Calculated properties

We ran r²SCAN+rVV10 on monoclinic Bi2Rh (P21/c, #14) and found that its average volume per atom is 24.4 Å3/atom. In the lab, it shows a volume of 24.14 Å³/atom (diffraction).
When triclinic FeZnBi2Te5 (P-1, #2) is calculated with r²SCAN+rVV10, the ρ is 6.83 g/cm3, the energy above the lowest-energy combination of other phases is 35 meV per atom and the cohesive energy is 2.95 eV per atom.
When monoclinic HfNiY3N5 (C2/m, #12) is calculated with DFT-r2SCAN, the average volume per atom is 12.8 Å3/atom.
We ran DFT-r2SCAN on tetragonal AuRuV2 (I4/mmm, #139) and found that its average volume per atom is 14.2 Å3/atom.
We ran DFT-r2SCAN on La2Ge2AsN5 (P212121) (no spin) and found that its ρ is 6.10 g/cm3 and its cohesive energy is 4.95 eV per atom.
When cubic CdIrTh2 (Fm-3m, #225) is calculated with DFT-r2SCAN, the formation energy per atom is -0.31 eV per atom.
When triclinic NbInTe3 (P-1, #2) is calculated with r²SCAN+rVV10 (remark: the magnetic order is undecided), the largest atomic magnetic moment is 0.16 μB, the net magnetization is 0.00 T, the absolute spin polarisation at the Fermi level is 2 % and the ferromagnetic stabilization energy relative to the lowest competing magnetic order is 0.0 meV per magnetic atom.
When orthorhombic Mn2WB2C (Cmmm, #65) is calculated with DFT-r2SCAN, the ρ is 9.99 g/cm3, the energy above the lowest-energy combination of other phases is 83 meV per atom, the cohesive energy is 6.01 eV per atom and the total DOS at the Fermi energy is 0.31 per eV per atom.